Calculated properties

formula & symmetry & system & functional & calculated band gap [eV] & measured \\
\hline
ordered Mg₀.₇₅Zn₀.₂₅O & P-6m2, No. 187 & at 1.5 GPa & LAK & 3.23 & - \\
ordered Mg₀.₅Hg₀.₅O & R-3m, No. 166 & at 12 GPa & HSE06 & 2.90 & - \\
LaFeF6 & Fm-3m & +0.8% biaxial strain in the (110) plane & r2SCAN & 2.76 & - \\
Ga3AlN4 & Cm & - & LDA & 0.96 & Ga3AlN4 (alloy, P63mc): band gap = 3.95 eV (film, 106 nm, 300 K, spectroscopic ellipsometry) \\
ordered Sc₀.₅Al₀.₅N & P3m1, No. 156 & -2.25% uniaxial strain along [11-20] & evGW@r2SCAN & 4.84 & - \\
PbCs₂F₆ & P-3m1, No. 164 & at 1.5 GPa & LDA & 3.87 & - \\
Sn3MgO4 & Amm2 & - & DSH & 1.74 & - \\
BaLa2Ir & R3m & - & LDA & 0.00 & - \\
PbCs₂Cl₄Br₂ & I4/mmm, No. 139 & on the lattice of Cs2GeCl4Br2 & HSE06 & 2.06 & - \\
MoLi₃O₃F₃ & R3, No. 146 & at 4.5 GPa & HSE06 & 5.68 & - \\
NiPt₂Mg & Cmmm, No. 65 & +2.25% shear strain between [010] and [100] & HSE06 & 0.00 & - \\
h-boron nitride & P6₃/mmc, No. 194 & -1.5% uniaxial strain along [1-100] & HSE06 & 5.51 & unstrained BN (hexagonal, P63/mmc): band gap = 6.4 eV (approximate) \\
Sn₅GeSi₃C₃ & Cm, No. 8 & - & PBEsol+D3(BJ) & 0.00 & - \\
Bi₃S₃O₂ & I4/mmm, No. 139 & - & HISS & 1.11 & - \\
ZnMgGeS₄ & I-4, No. 82 & +2.4% uniaxial strain along [110] & HSE06 & 3.43 & - \\
Mo₃S₂Se₄ & P-3m1, No. 164 & - & rMGGAC & 0.00 & - \\
ordered Mg₀.₂Hg₀.₂Zn₀.₆S & R3m, No. 160 & - & LDA & 0.85 & - \\
MgKRbO₂ & I4mm, No. 107 & on the lattice of RbKCdO2 & HSE06 & 2.13 & - \\
In4AlPAs4 & Imm2 & +1% uniaxial strain along [100] & HSEsol & 0.98 & - \\
RbO & Cmce, No. 64 & - & HSE06 & 3.68 & - \\
GeSi3C3Sn & Amm2 & - & vdW-DF-cx & 0.00 & - \\
ordered AlP₀.₇₅As₀.₂₅ & P-4m2, No. 115 & -1.6% uniaxial strain along [100] & LDA & 1.14 & - \\
Al₂NiAu₂Zr₃Mg & Amm2, No. 38 & on the lattice of MgZr3Ir2NiAl2 & PBEsol & 0.00 & - \\
In₂K₃I₅ & C2/m, No. 12 & - & HSEsol & 3.05 & - \\